Relaxed structures from a DFT study of interstitial Ti in ZrSiO4 (I41/amd)

They can include metastable forms and reference structures, such as a clean host or a free molecule. Learned potentials proposed many of the starting structures, and made any amorphous part.

A periodic cell (O168Si42TiZr42, charge +3, atomic moments summing to 0.9 μB), relaxed in r2SCAN with forces of up to 0.14 eV/Å left:
253
Lattice="-13.2452 0 5.988 -6.6226 -13.2452 0 3.3113 3.3113 14.9701" pbc="T T T"
O -4.532 -8.297 0.335
Si -3.309 -4.95 0.744
O -6.752 -10.332 1.124
O -6.895 -12.798 1.199
O -9.919 -12.81 1.817
O -3.306 -6.168 1.818
O -3.316 -3.734 1.821
Si -6.815 -11.477 2.225
Si -6.625 -4.948 2.256
Zr -3.372 -1.656 2.26
O -1.224 -1.71 2.649
O -7.843 -8.282 2.679
O -5.404 -8.296 2.659
O -5.427 -1.643 2.68
O -12.028 -11.6 3.312
O -7.843 -4.957 3.33
O -5.402 -4.964 3.324
O -7.854 -11.497 3.41
Zr -9.97 -11.581 3.75
Si -6.616 -8.289 3.744
Zr -9.934 -4.973 3.748
Zr -3.311 -4.953 3.75
Si -6.648 -1.659 3.748
O -9.949 -9.507 4.166
O -9.94 -7.063 4.169
O -3.32 -7.05 4.162
O -9.99 -2.861 4.203
O -3.316 -2.864 4.161
O -3.293 -0.429 4.163
O -13.235 -9.52 4.809
O -6.567 -9.539 4.79
O -13.248 -7.087 4.809
O -6.623 -7.077 4.822
O -6.615 -2.875 4.823
O -6.64 -0.438 4.821
O -0.024 -0.393 4.785
Zr -13.216 -11.594 5.228
Si -9.935 -8.286 5.238
Zr -13.246 -5.028 5.211
Zr -6.619 -4.976 5.242
Si -9.91 -1.631 5.244
Si -3.284 -1.65 5.238
Zr -6.676 -11.585 5.332
O -15.328 -11.501 5.571
O -11.157 -11.604 5.668
O -8.73 -11.596 5.692
O -11.163 -4.986 5.67
O -8.716 -4.975 5.668
O -4.528 -4.967 5.665
O -2.089 -4.958 5.658
O -17.831 -11.785 6.023
O -15.34 -8.288 6.303
O -11.154 -8.291 6.312
O -8.707 -8.304 6.3
O -4.541 -8.262 6.319
O -8.707 -1.714 6.334
O -2.059 -1.659 6.3
O -4.505 -1.646 6.304
O -11.161 -1.499 6.336
Zr -13.245 -8.301 6.737
Zr -6.621 -8.266 6.747
Si -9.937 -5.014 6.73
Si -3.306 -4.967 6.737
Zr -13.448 -1.815 6.668
Zr -6.559 -1.671 6.725
Si -9.949 -11.605 6.759
Si -16.367 -11.48 6.756
O -13.258 -10.392 7.162
O -6.63 -10.379 7.171
O -13.25 -6.213 7.152
O -6.627 -6.186 7.163
O -13.222 -3.782 7.163
O -6.612 -3.748 7.163
O -6.642 0.424 7.166
O 0.002 0.439 7.17
Ti -11.593 0.137 7.481
O -9.948 -10.384 7.817
O -9.928 -6.215 7.813
O -3.31 -6.186 7.811
O -9.954 -3.781 7.804
O -3.304 -3.746 7.807
O -9.666 0.443 7.782
O -3.314 0.419 7.817
O -16.431 -10.336 7.857
Si -13.219 -11.604 8.241
Zr -9.934 -8.308 8.232
Zr -3.314 -8.274 8.235
Zr -16.552 -8.223 8.236
Si -13.24 -5.012 8.238
Si -6.619 -4.968 8.239
Zr -3.267 -1.664 8.243
Zr -9.727 -1.815 8.304
Si -0.002 1.652 8.257
O -12.014 -1.499 8.633
O -14.469 -8.278 8.66
O -12.029 -8.294 8.655
O -7.843 -8.283 8.654
O -5.403 -8.276 8.665
O -7.754 -1.691 8.678
O -5.348 -1.655 8.655
O -1.192 -1.66 8.653
O -18.596 -11.785 8.944
O -14.432 -11.591 9.338
O -12.008 -11.602 9.309
O -14.462 -4.971 9.3
O -12.015 -4.986 9.298
O -7.848 -4.955 9.302
O -5.401 -4.975 9.311
O -1.222 1.648 9.316
O 1.216 1.659 9.319
Si -13.246 -8.285 9.73
Si -6.627 -8.281 9.731
Zr -3.306 -4.967 9.728
Si 0.023 -1.655 9.731
Si -13.266 -1.63 9.727
Zr -3.303 1.641 9.742
Zr -16.449 -11.535 9.795
Zr -9.929 -5.027 9.752
Si -6.53 -1.66 9.758
O -9.904 -0.444 10.115
O -16.581 -9.489 10.17
O -9.938 -9.515 10.154
O -9.94 -7.083 10.154
O -3.278 -7.058 10.17
O -9.896 -2.885 10.163
O -3.295 -2.88 10.158
O -3.29 -0.444 10.163
O -13.251 -9.504 10.804
O -6.63 -9.498 10.807
O -13.245 -7.06 10.797
O -6.636 -7.061 10.804
O -13.188 -2.86 10.767
O -6.577 -2.879 10.816
O -6.587 -0.432 10.807
O 0.016 -0.439 10.804
Si -16.57 -8.258 11.237
Si -9.95 -8.301 11.226
Si -3.284 -8.28 11.233
Zr -13.242 -4.973 11.222
Zr -6.615 -4.969 11.233
Si -3.297 -1.662 11.234
Si -9.917 -1.641 11.229
Zr -0.006 1.651 11.23
Zr -6.589 1.657 11.253
O -17.784 -11.597 11.587
O -11.147 -4.971 11.641
O -8.713 -4.983 11.647
O -2.083 -4.954 11.645
O -15.35 -11.578 11.659
O -4.526 -4.965 11.653
O -4.527 1.649 11.653
O -2.093 1.655 11.658
O 2.083 1.671 11.662
O -15.345 -8.272 12.296
O -11.168 -8.286 12.294
O -8.732 -8.284 12.298
O -4.527 -8.271 12.293
O -4.519 -1.657 12.307
O -2.081 -1.663 12.307
O -11.149 -1.636 12.276
O -8.7 -1.639 12.294
Si -16.592 -11.586 12.721
Zr -13.256 -8.277 12.716
Zr -6.668 -8.276 12.702
Si -9.932 -4.967 12.723
Si -3.301 -4.946 12.714
Zr -13.222 -1.669 12.728
Zr -6.609 -1.658 12.738
Zr 0.003 -1.663 12.721
Si -3.313 1.657 12.729
O -13.246 -6.184 13.137
O -6.62 -6.191 13.149
O -13.237 -3.747 13.132
O -6.628 -3.749 13.149
O -6.63 0.438 13.15
O -0.039 0.431 13.143
O -13.253 -10.371 13.15
O -6.655 -10.366 13.15
O -16.599 -10.366 13.787
O -9.954 -10.37 13.796
O -9.939 -6.185 13.793
O -3.292 -6.179 13.78
O -9.93 -3.74 13.785
O -3.304 -3.74 13.802
O -9.966 0.439 13.785
O -3.321 0.439 13.801
Zr -9.953 -8.277 14.211
Zr -3.427 -8.223 14.157
Si -13.242 -4.966 14.211
Si -6.626 -4.967 14.22
Zr -9.919 -1.653 14.22
Zr -3.307 -1.638 14.222
Si -6.644 1.656 14.223
Si -0.089 1.652 14.2
O -14.472 -8.281 14.632
O -12.031 -8.278 14.635
O -7.867 -8.283 14.641
O -5.443 -8.274 14.615
O -12.011 -1.658 14.636
O -1.216 -1.656 14.646
O -5.398 -1.651 14.654
O -7.837 -1.65 14.652
O -14.459 -4.962 15.287
O -12.026 -4.964 15.287
O -7.841 -4.97 15.295
O -5.402 -4.958 15.29
O 1.134 1.626 15.279
O -7.861 1.654 15.297
O -5.431 1.653 15.303
O -1.272 1.663 15.301
Si -13.253 -8.282 15.693
Si -6.656 -8.28 15.712
Zr -9.936 -4.966 15.709
Zr -3.321 -4.908 15.714
Si -6.619 -1.652 15.726
Zr -9.947 1.657 15.72
Zr -3.353 1.659 15.716
O -9.937 -9.504 16.134
O -9.925 -7.058 16.132
O -9.929 -2.876 16.136
O -9.929 -0.429 16.146
O -16.531 -9.499 16.155
O -3.31 -2.857 16.153
O -3.314 -0.423 16.151
O -13.254 -9.496 16.78
O -13.247 -7.068 16.78
O -6.617 -7.066 16.789
O -13.233 -2.876 16.79
O -6.617 -2.871 16.8
O -6.625 -0.436 16.808
Si -9.924 -8.28 17.19
Zr -13.248 -4.954 17.199
Zr -6.628 -4.961 17.21
Si -9.931 -1.658 17.208
Zr -6.643 1.642 17.213
O -11.165 -4.996 17.642
O -8.717 -4.976 17.633
O -8.714 1.674 17.663
O -4.561 1.651 17.655
O -11.143 -8.284 18.257
O -11.148 -1.673 18.287
O -8.717 -1.664 18.291
O -15.336 -8.288 18.354
Zr -13.197 -8.274 18.618
Si -9.937 -4.993 18.701
Si -9.944 1.669 18.713
O -13.244 -3.767 19.131
O -13.304 -6.231 19.161
O -6.596 2.916 19.166
O -9.966 0.425 19.778
O -9.959 2.867 19.828
Si -13.255 -4.98 20.206
O -12.015 -1.642 20.637

A periodic cell (O168Si42TiZr42, charge +4), relaxed in r2SCAN with forces of up to 0.18 eV/Å left:
253
Lattice="-13.2452 0 5.988 -6.6226 -13.2452 0 3.3113 3.3113 14.9701" pbc="T T T"
O -4.52 -8.294 0.321
Si -3.316 -4.997 0.746
O -6.626 -12.811 1.183
O -6.648 -10.379 1.165
O -3.313 -6.208 1.823
O -3.323 -3.769 1.813
O -9.859 -12.816 1.915
Si -6.63 -11.589 2.253
Si -6.627 -4.999 2.256
Zr -3.3 -1.726 2.263
O -7.836 -8.307 2.688
O -5.399 -8.297 2.667
O -5.401 -1.651 2.663
O -1.223 -1.669 2.677
O -11.964 -11.618 3.287
O -7.886 -11.539 3.292
O -7.854 -4.981 3.316
O -5.407 -4.982 3.32
Zr -3.315 -4.999 3.742
Si -6.621 -1.65 3.742
Si -6.603 -8.291 3.756
Zr -9.934 -4.917 3.771
Zr -9.916 -11.671 3.861
O -9.947 -9.509 4.097
O -9.927 -7.07 4.176
O -3.324 -7.073 4.166
O -9.935 -2.853 4.163
O -3.312 -2.902 4.165
O -3.311 -0.473 4.2
O -13.218 -9.499 4.788
O -6.614 -9.508 4.825
O -6.627 -7.065 4.812
O -13.233 -7.044 4.811
O -6.623 -2.868 4.808
O -6.622 -0.413 4.794
O -0.019 -0.427 4.81
Si -9.936 -8.318 5.233
Zr -6.626 -4.964 5.229
Si -9.932 -1.635 5.239
Zr -13.242 -11.579 5.25
Zr -6.598 -11.587 5.255
Zr -13.248 -4.952 5.26
Si -3.313 -1.703 5.261
O -15.32 -11.584 5.638
O -17.752 -11.588 5.659
O -11.14 -11.599 5.68
O -8.713 -11.606 5.681
O -11.152 -4.963 5.663
O -8.722 -4.959 5.662
O -4.536 -4.974 5.657
O -2.092 -4.977 5.667
O -15.322 -8.284 6.298
O -11.154 -8.313 6.299
O -8.718 -8.324 6.3
O -4.553 -8.283 6.316
O -4.535 -1.682 6.319
O -2.091 -1.688 6.324
O -11.155 -1.642 6.308
O -8.714 -1.647 6.307
Si -16.529 -11.592 6.73
Zr -13.239 -8.267 6.738
Zr -6.635 -8.276 6.736
Si -9.937 -4.97 6.741
Si -3.321 -4.972 6.729
Zr -13.238 -1.659 6.742
Zr -6.628 -1.645 6.729
Si -9.927 -11.601 6.768
O -13.241 -10.361 7.146
O -6.641 -6.183 7.143
O -6.633 -3.736 7.144
O -6.62 0.452 7.147
O -6.619 -10.364 7.171
O -13.235 -6.183 7.169
O -13.246 -3.747 7.168
O 0.01 0.438 7.161
O -16.542 -10.373 7.799
O -9.924 -10.379 7.824
O -9.94 -6.194 7.811
O -3.323 -6.188 7.807
O -9.943 -3.754 7.818
O -3.321 -3.759 7.81
O -9.922 0.437 7.801
O -3.306 0.421 7.823
Si -13.242 -11.578 8.226
Zr -16.537 -8.292 8.238
Zr -9.935 -8.288 8.23
Zr -3.345 -8.267 8.229
Si -13.246 -4.966 8.243
Si -6.644 -4.959 8.196
Zr -9.936 -1.655 8.225
Zr -3.317 -1.67 8.239
Si 0.005 1.657 8.236
O -14.458 -8.272 8.649
O -7.85 -1.632 8.644
O -5.406 -1.629 8.648
O -12.015 -8.269 8.661
O -7.853 -8.246 8.671
O -5.416 -8.23 8.68
O -12.026 -1.654 8.658
O -1.217 -1.674 8.66
O -18.664 -11.591 9.313
O -14.461 -11.581 9.299
O -12.024 -11.576 9.301
O -14.467 -4.964 9.314
O -12.029 -4.965 9.327
O -7.852 -4.961 9.289
O -5.43 -4.96 9.285
O -1.211 1.645 9.312
O 1.224 1.653 9.311
Zr -16.552 -11.595 9.719
Si -13.242 -8.266 9.721
Si -6.639 -8.24 9.74
Zr -9.956 -4.971 9.718
Zr -3.335 -4.972 9.707
Si -13.243 -1.655 9.734
Si 0.003 -1.673 9.726
Si -6.63 -1.613 9.706
Zr -3.31 1.633 9.727
O -16.569 -9.507 10.15
O -9.931 -0.44 10.149
O -9.92 -9.513 10.162
O -9.914 -7.055 10.176
O -3.306 -7.043 10.153
O -9.94 -2.893 10.17
O -3.341 -2.905 10.161
O -3.305 -0.46 10.157
O -13.258 -9.482 10.798
O -6.62 -9.489 10.796
O -13.254 -7.054 10.805
O -13.229 -2.872 10.813
O -6.632 -2.843 10.767
O 0.001 -0.461 10.806
O -6.63 -0.415 10.804
O -6.647 -7.05 10.876
Zr -6.634 -4.888 11.109
Zr -13.25 -11.566 11.208
Si -16.589 -8.291 11.222
Si -9.92 -8.29 11.216
Si -3.291 -8.257 11.223
Zr -13.256 -4.958 11.229
Si -9.935 -1.656 11.22
Si -3.317 -1.68 11.227
Zr 0.007 1.605 11.204
O -17.771 -11.585 11.648
O -15.329 -11.567 11.647
O -4.534 1.596 11.642
O -2.084 1.602 11.649
O -11.135 -5.037 11.709
O -4.605 -5.036 11.681
O -2.145 -4.981 11.651
O -8.669 -4.936 11.682
O 2.087 1.672 11.659
O -15.367 -8.281 12.292
O -11.172 -8.309 12.283
O -8.737 -8.318 12.349
O -4.523 -8.26 12.286
O -8.715 -1.66 12.301
O -4.54 -1.668 12.298
O -2.095 -1.696 12.297
O -11.148 -1.638 12.304
Zr -6.56 -8.399 12.645
Si -16.55 -11.557 12.713
Zr -13.329 -8.266 12.685
Si -3.358 -4.999 12.726
Si -9.897 -4.93 12.729
Zr -0.008 -1.669 12.731
Zr -13.253 -1.648 12.723
Zr -6.619 -1.588 12.706
Si -3.312 1.528 12.692
O -6.637 -10.403 13.129
O -13.215 -10.34 13.15
O -6.559 -3.739 13.057
O -13.271 -6.194 13.155
O -13.246 -3.749 13.154
O -0.01 0.413 13.151
O -6.631 0.46 13.153
O -6.824 -6.265 13.539
O -9.96 -10.486 13.77
O -16.565 -10.347 13.794
O -9.704 -6.191 13.845
O -3.355 -6.207 13.809
O -3.335 -3.779 13.793
O -9.983 -3.747 13.837
O -3.305 0.362 13.806
O -9.917 0.467 13.785
Zr -10.141 -8.553 14.113
Zr -3.246 -8.297 14.227
Si -13.298 -4.969 14.211
Si -6.494 -4.783 14.228
Zr -3.311 -1.71 14.224
Zr -9.941 -1.568 14.191
Si -0.006 1.623 14.223
Si -6.617 1.684 14.221
O -5.369 -8.419 14.596
O -14.492 -8.273 14.633
O -12.015 -1.657 14.647
O -7.853 -1.673 14.646
O -5.417 -1.668 14.646
O -1.227 -1.682 14.648
O -7.831 -8.465 14.673
O -12.056 -8.233 14.651
Ti -8.167 -6.622 14.961
O -14.492 -4.96 15.302
O -12.062 -5.003 15.287
O -7.836 -4.78 15.266
O -5.373 -4.829 15.347
O -7.835 1.692 15.292
O -5.391 1.667 15.288
O -1.229 1.675 15.292
O 1.209 1.662 15.298
Si -6.49 -8.457 15.716
Si -13.297 -8.262 15.72
Zr -3.253 -4.981 15.731
Si -6.633 -1.623 15.72
Zr -3.314 1.57 15.748
Zr -9.929 1.704 15.715
Zr -10.143 -4.692 15.825
O -16.556 -9.474 16.145
O -9.973 -9.494 16.101
O -9.697 -7.049 16.093
O -9.925 -0.367 16.136
O -3.311 -2.903 16.15
O -9.963 -2.761 16.171
O -3.316 -0.469 16.151
O -6.823 -6.975 16.395
O -13.241 -9.48 16.782
O -13.268 -7.04 16.782
O -13.222 -2.901 16.782
O -6.643 -2.842 16.814
O -6.628 -0.41 16.787
Si -9.877 -8.311 17.207
Zr -13.333 -4.967 17.247
Zr -6.627 1.671 17.216
Zr -6.561 -4.849 17.299
Si -9.937 -1.532 17.252
O -8.738 -4.922 17.592
O -8.714 1.679 17.64
O -4.524 1.652 17.629
O -11.176 -4.933 17.657
O -11.119 -8.201 18.224
O -15.322 -8.265 18.288
O -11.159 -1.603 18.301
O -8.709 -1.604 18.296
Zr -13.223 -8.276 18.703
Si -9.921 -4.951 18.722
Si -9.933 1.666 18.715
O -13.255 -6.188 19.127
O -13.268 -3.76 19.132
O -6.609 2.893 19.128
O -9.936 0.448 19.792
O -9.927 2.886 19.785
Si -13.233 -4.975 20.209
O -12.031 -1.676 20.634

A periodic cell (O64Si16TiZr16, charge -1, atomic moments summing to 0.8 μB), relaxed in r2SCAN with forces of up to 0.22 eV/Å left:
97
Lattice="6.6226 -6.6226 5.988 6.6226 6.6226 5.988 -6.6226 -6.6226 5.988" pbc="T T T"
O 1.195 -1.668 2.695
O -1.244 -1.638 2.687
Zr 3.288 1.561 3.733
Si -0.031 -1.642 3.759
O 3.332 -2.873 4.167
O 3.278 -0.47 4.206
O -0.041 -2.832 4.844
O -0.007 -0.428 4.833
Zr -0.029 -4.941 5.232
Si 3.294 -1.692 5.273
O -2.148 -5.052 5.671
O -4.575 -5.009 5.69
O 4.554 -4.882 5.706
O 2.078 1.612 5.682
O 4.514 1.608 5.692
O 2.1 -4.533 5.819
O 4.519 -1.684 6.34
O 2.082 -1.683 6.354
Si -3.346 -5.025 6.746
Zr -0.02 -1.688 6.746
Si 3.382 -4.795 6.801
Zr 6.603 -1.691 6.759
Si 3.29 1.615 6.76
Zr 6.62 4.936 6.778
O 0.051 -6.186 7.194
O 6.59 -6.208 7.178
O 6.595 -3.767 7.212
O -0.115 -3.733 7.232
O 6.613 0.403 7.187
O 6.591 2.842 7.164
O 3.242 -6.166 7.691
O -3.362 -6.231 7.836
O -3.332 -3.791 7.789
O 3.276 0.396 7.829
O 3.326 2.805 7.86
O 3.432 -3.708 7.965
Zr 3.266 -8.322 8.216
Si 6.585 1.634 8.248
Zr -3.323 -8.343 8.263
Si -0.02 -4.969 8.267
Si 6.594 -5.001 8.265
Zr 3.288 -1.641 8.291
O -1.253 -8.302 8.716
O 1.193 -8.343 8.692
O 1.199 -1.696 8.694
O 7.839 -1.738 8.693
O -1.251 -1.643 8.686
O 5.387 -1.644 8.677
O -1.235 -5.063 9.334
O 1.218 -4.95 9.323
O 5.37 -5.048 9.334
O 7.817 -4.995 9.329
O 5.351 1.625 9.292
O 7.798 1.688 9.311
Si 6.6 -1.723 9.745
Si -0.02 -8.315 9.763
Zr 3.295 -4.979 9.809
Si -0.028 -1.688 9.753
Zr 3.294 1.638 9.758
Zr 9.852 1.608 9.843
O 10.05 -3.005 10.075
O 3.279 -9.53 10.186
O 3.257 -7.074 10.151
O 3.294 -2.902 10.234
O 3.266 -0.468 10.181
O 9.891 -0.563 10.304
O -0.016 -9.53 10.84
O -0.002 -7.09 10.83
O 6.521 -2.953 10.791
O -0.036 -2.923 10.804
O -0.027 -0.485 10.844
O 6.648 -0.499 10.808
Zr -0.012 -11.624 11.24
Si 3.28 -8.293 11.227
Si 10.012 -1.909 11.23
Zr -0.022 -5.001 11.251
Zr 6.599 -5.002 11.281
Si 3.28 -1.669 11.277
O 2.064 -5.014 11.692
O 4.494 -5.045 11.705
Ti 8.448 -0.022 11.965
O 8.734 -2.127 12.233
O 2.067 -8.304 12.313
O 4.499 -8.271 12.304
O 11.175 -1.803 12.333
O 2.049 -1.682 12.328
O 4.482 -1.644 12.348
Si 3.274 -5.02 12.786
Zr 6.589 -1.743 12.77
O 6.611 -6.258 13.186
O 6.574 -3.848 13.183
O 3.273 -3.776 13.81
O 3.243 -6.241 13.856
Zr 3.298 -8.332 14.211
Si 6.58 -5.046 14.265
O 5.375 -5.064 15.343
O 7.816 -5.017 15.32

A periodic cell (O64Si16TiZr16, charge +1, atomic moments summing to 0.9 μB), relaxed in r2SCAN with forces of up to 0.43 eV/Å left:
97
Lattice="6.6226 -6.6226 5.988 6.6226 6.6226 5.988 -6.6226 -6.6226 5.988" pbc="T T T"
O -1.218 -1.679 2.681
O 1.21 -1.689 2.68
Si -0.003 -1.684 3.749
Zr 3.317 1.636 3.717
O 3.306 -2.877 4.179
O 3.258 -0.435 4.182
O -0.001 -2.896 4.82
O -0.005 -0.468 4.816
Zr -0.018 -4.958 5.234
Si 3.306 -1.659 5.254
O 4.575 1.524 5.612
O -4.551 -4.983 5.655
O -2.117 -4.967 5.672
O 2.077 -4.981 5.666
O 4.515 -4.97 5.694
O 2.116 1.569 5.779
O 2.094 -1.657 6.333
O 4.54 -1.653 6.314
Si -3.34 -4.976 6.742
Si 3.29 -4.968 6.747
Zr -0.004 -1.669 6.737
Zr 6.623 -1.687 6.744
Si 3.456 1.485 6.74
Zr 6.607 4.938 6.75
O 6.614 -6.204 7.192
O 0 -6.1 7.154
O 6.643 -3.768 7.167
O -0.005 -3.706 7.165
O 6.589 0.395 7.176
O 6.589 2.839 7.153
O 3.396 2.824 7.706
O -3.343 -6.197 7.813
O 3.325 -6.16 7.848
O -3.334 -3.763 7.826
O 3.278 -3.751 7.814
O 3.402 0.366 7.869
Zr -3.354 -8.297 8.246
Zr 3.348 -8.222 8.245
Si -0.008 -4.911 8.24
Si 6.593 1.629 8.235
Si 6.625 -4.975 8.254
Zr 3.309 -1.713 8.265
O 1.173 -8.467 8.551
O -1.272 -8.193 8.7
O 5.409 -1.79 8.717
O -1.234 -1.673 8.662
O 1.212 -1.657 8.669
O 7.85 -1.66 8.687
O 7.832 -4.97 9.349
O -1.233 -4.95 9.293
O 1.211 -4.948 9.305
O 5.395 -4.937 9.318
O 7.812 1.632 9.309
O 5.368 1.671 9.305
Si -0.007 -8.328 9.71
Zr 3.291 -4.978 9.74
Si -0.013 -1.672 9.737
Zr 9.89 1.662 9.738
Si 6.644 -1.688 9.77
Zr 3.299 1.618 9.766
O 3.279 -9.521 10.127
O 9.982 -0.417 10.098
O 3.251 -7.081 10.159
O 3.257 -2.897 10.167
O 9.908 -2.885 10.231
O 3.266 -0.455 10.18
O -0.036 -9.54 10.787
O 0.1 -7.095 10.764
O -0.03 -2.897 10.802
O -0.003 -0.451 10.812
O 6.513 -0.421 10.778
O 6.788 -2.868 10.931
Si 3.287 -8.314 11.221
Zr 0.027 -4.995 11.206
Zr 6.531 -5.034 11.235
Si 3.224 -1.68 11.235
Si 9.98 -1.579 11.2
Zr -0.033 -11.618 11.261
O 4.472 -5.017 11.627
O 2.063 -4.966 11.662
O 2.08 -8.332 12.308
O 4.517 -8.305 12.282
O 2.019 -1.681 12.308
O 4.417 -1.692 12.317
O 11.16 -1.628 12.304
O 8.739 -1.401 12.257
Si 3.28 -4.981 12.73
Zr 6.44 -1.503 12.731
Ti 8.218 -3.297 12.774
O 6.565 -6.221 13.152
O 6.305 -3.802 13.214
O 3.281 -6.205 13.782
O 3.294 -3.768 13.812
Zr 3.309 -8.281 14.205
Si 6.497 -5.049 14.263
O 7.823 -4.95 15.203
O 5.348 -5.068 15.373
